Simulation summary

Q: What does SCAN+rVV10 give for InPd7Sb2As2 (C2/m, #12)?
A: The electronic DOS in a window of about ±0.4 eV centered on the Fermi energy is 0.327 states/eV per atom.

Q: What does rev-vdW-DF2 give for Ac2Mg2Ge2IBr (P2/m, #10)?
A: The volume is 32.2 Å^3/atom.

Task: estimate the SevenNet-0 (machine-learned potential) result for Co6BSiGe (P-6, #174) (remark: doubtful: it relaxed to a cell whose proportions differ from the given one's by over 8%).
Answer: incompressibility 227 GPa

Q: What does r2SCAN+rVV10 give for the (100) surface of BaTiNiAs2 (I-4m2) (10.0 Å film)?
A: The largest atomic spin magnetic moment is 0.618 μB.

Q: What does DFT-LDA give for avogadrite (potassium borofluoride)?
A: The calculated direct gap Eg,dir is 7.679 eV.

Q: What does r2SCAN meta-GGA give for Hf4Zn5GaAl6 (Fmmm) (middle pair)?
A: The lattice constant a is 8.047 Å, the length of lattice vector b is 15.99 Å, the c-axis lattice parameter is 16.16 Å and the d_min(Ga–Ga) is 3.993 Å.

Task: estimate the SCAN+rVV10 result for Co3B (Pnma).
Answer: electronic DOS in a window of about ±0.4 eV centered on the Fermi energy 0.773 states/eV per atom, spin polarization near the Fermi level -61.65 % and largest atomic spin magnetic moment 1.478 μB
In the lab, it shows an ordered moment of 1.116 μB (for Co, saturation magnetization).

Q: What does DFT-LDA give for a (100)-oriented surface of ZrHfCN (I-4m2, #119) (6.9 Å thin film)?
A: The calculated energy gap is 0.00 eV.

Q: What does HSE06 hybrid DFT give for a (100)-oriented surface of TiGeO4 (I-4m2, #119) (5.6 Å thin film)?
A: The electron affinity is 3.80 eV.

Q: What does rev-vdW-DF2 give for a neutral Mo vacancy in W3MoC4 (P-6m2) (32-atom cell)?
A: The electronic DOS in a window of about ±0.4 eV centered on the Fermi energy is 0.230 states/eV per atom.

Q: What does r2SCAN meta-GGA give for AlCo6Fe5 (C2/m, #12)?
A: The lattice constant a is 6.954 Å, the length of lattice vector b is 12.05 Å, the c-axis lattice parameter is 4.014 Å, the volumetric mass density is 7.970 g/cm3, the mean nearest-neighbour (NN) spacing is 2.445 Å and the average distance between Al and its 14 nearest neighbours is 2.633 Å.

Task: estimate the PBEsol+DMFT result for a (110)-oriented surface of Sn6Au2Mn (Immm, #71) (11.1 Å thin film).
Answer: largest long-lived d-shell local moment in the paramagnetic state 3.536 μB and maximum equal-time d-shell moment 3.668 μB

Task: estimate the r2SCAN meta-GGA result for a (100)-oriented surface of CoPTe (Pmn21, #31) (3.6 Å thin film).
Answer: calculated energy gap 0.00 eV

Task: estimate the SevenNet-l3i5 (machine-learned potential) result for a (010)-oriented surface of Hf2N2O (P21/m, #11) (6.8 Å thin film).
Answer: specific surface energy 1.39 J/m^2

Task: estimate the r2SCAN+rVV10 result for a (110)-oriented surface of AlFe2 (I41/amd, #141) (7.6 Å thin film).
Answer: net spin moment 1.72 μ_B/atom

Q: What does r2SCAN+SOC give for a substitutional I impurity at the Se site (site 3 of 3) in La6GeSe5 (C2/m, #12) (1/15 substitution) (remark: doubtful: it includes the strain energy of another functional's geometry)?
A: The energy of substitution is 2.04 eV.